First-principles data

Calculations on Al5NbTaTi (space group P4/mmm) with WC yield a D(E) averaged from about 0.2 eV below to about 0.2 eV above EF of 0.351 states/eV per atom.

With HSE06, we obtain for AlLa3S (space group Pm-3m) a bulk modulus B0 of 57 GPa.

Calculations on Cu2Sn (space group P4/nmm) with PBEsol yield a ΔHf of -0.02 eV per atom.

With r2SCAN, we obtain for SnAgBaNaSe4 (space group I-4) a hole effective mass (harmonic mean over directions) of 0.884 m_0.

Calculations on CuKCl2 (space group I-42d) with PBEsol (remark: without LO-TO splitting) yield a top zone-centre optical mode of 273 cm^-1.

With PBEsol, we obtain for BiYK2Se2S2 (space group P2/m) a highest phonon frequency at q = 0 for the cell used in the calculation of 236.7 cm^-1 and a K2YBiS4–K2YBiSe4 mixing energy (P2/m endmembers as reference) of 4.73 meV atom⁻¹.

Calculations on LaNbO4 (lanthanum niobate) (space group I41/amd) with HSE06 (remark: without LO-TO splitting) yield a top zone-centre optical mode of 895 cm^-1. When LaNbO4 (C2/c) is measured, the highest zone-centre phonon is 803 cm⁻¹ (at room temperature, by Raman spectroscopy, on a polycrystal).

With PBEsol, we obtain for Ba2SrSiCl2 (space group Immm) (remark: doubtful: it relaxed to a cell whose proportions differ from the given one's by over 8%) a D(E) averaged from about 0.4 eV below to about 0.4 eV above EF of 0.387 states/eV per atom.

Calculations on PdK4P2S8 (space group P-1) with EV93 yield a calculated lowest direct band-gap energy E_dir of 1.948 eV.

With r2SCAN, we obtain for NiTaHf2 (space group P4/mmm) a min. optical phonon freq. at Γ (imag. as negative) of 86.52 cm^-1.

With r2SCAN, we obtain for Ga2SeTe2 (space group Cc) a cell volume per atom of 30.3 A^3/atom.

With HSE06, we obtain for Sc3CuIn3Si2 (space group P-62m) a cell volume per atom of 19.2 A^3/atom.

Calculations on Be2STe (space group I-42d) (+1.2% biaxial strain in the (001) plane) with GAM (remark: without LO-TO splitting) yield a top zone-centre optical mode of 557 cm^-1.

Calculations on AgPdZn3 (space group C2/c) (pressurized to 7.5 GPa) with r2SCAN+D3(BJ)+SOC yield a D(E) averaged from about 0.2 eV below to about 0.2 eV above EF of 0.255 states/eV per atom.

Calculations on CaSb2 (calcium diantimonide) (space group Cmcm) with MS2 (remark: doubtful: it includes the strain energy of another functional's geometry) yield a ΔHf of -0.64 eV per atom.

With HSE06+D3(BJ), we obtain for WNbSSe3 (space group P3m1) ((0001)-plane biaxial strain: +1.6%) a cell volume per atom of 19.6 A^3/atom.